Simulation summary

According to PBE+D3(BJ), NbW3S8 (#187) (+2.4% biaxial strain in the (0001) plane) has a lattice parameter a of 3.264 angstrom, a unit-cell edge length c of 23.93 angstrom, a density of 6.774 g cm⁻³, a mean nearest-neighbour distance of 2.438 angstrom, a min. Nb–1NN distance of 2.457 angstrom and a distance from Nb to its farthest first-shell neighbor of 2.457 angstrom.
At the LAK level, Y2O2Se (#164) (-2% uniaxial strain along [0001]) shows a conduction-band effective mass of 0.68 m_e.
At the rev-vdW-DF2 level, Si2O3H2 (R-3) (+1.2% uniaxial strain along [0001]) shows a volume of 12.5 A^3/atom. When unstrained Si2O3H2 (R-3) is measured, the volume is 12.79 Å³/atom (100 K, diffraction).
According to PBE, HfMoSe5 (#107) has a lowest zone-center optical phonon frequency (negative if imaginary) of -33.21 cm⁻¹.
At the LDA+U level, GdTaP2Cl2 (#166) shows a total magnetic moment per atom of 1.17 μB/atom.
At the PBE level, RuIr3Si8 (#12) shows a density of states N(E) averaged over approximately EF ± 0.4 eV of 0.433 states/eV per atom.
At the r2SCAN level, TiSiO4 (#216) shows a computed bandgap of 4.56 eV.
At the LDA level, AgZn (#166) shows a density of states N(E) averaged over approximately EF ± 0.2 eV of 0.274 states/eV per atom.
According to PBEsol, Nb3Ir (Pm-3n) has a volume of 16.7 A^3/atom. In the lab, it shows a volume of 16.89 Å³/atom (diffraction).
According to PBEsol, Ga2Al2SbPAs2 (#39) (-3% biaxial strain in the (010) plane) has a computed bandgap of 0.28 eV.
According to PET-OMat-S (machine-learned potential), Zn4S2SeTe (#156) (P3m1 order with 40% unlike pairs) has a volume of 23.3 A^3/atom.
At the GW (G₀W₀@PBE) level, sphalerite (ZnS) (+2% uniaxial strain along [111], other dimensions held) shows a computed bandgap of 3.20 eV. In experiments on unstrained ZnS (zinc blende, F-43m), the band gap is 3.7 eV.
According to MACE-MPA-0 (machine-learned potential), CdZn3O4 (Pm) has a volume of 13.4 A^3/atom.
According to PET-OMAD-S (machine-learned potential), Sn3SiO8 (#12) (+1% biaxial strain in the (001) plane) has a volume of 11.1 A^3/atom.
According to PBE, InTiO3 (#221) has a ΔHf of -2.07 eV atom⁻¹.
According to rigid-ion Morse (force field), Sr2ZrTiO6 (#87) has a volume of 13.1 A^3/atom.